1. fcc In: DFT-PBEsol intraband plasma frequency ωp (isotropic average) 10.81 eV, direction-averaged resistivity scaling figure of merit (ρ0λ) 6.755 10⁻¹⁶ Ω m² [measured: In (I4/mmm): plasma energy 10.9 eV (unrestricted Drude plus two-Lorentz fit)]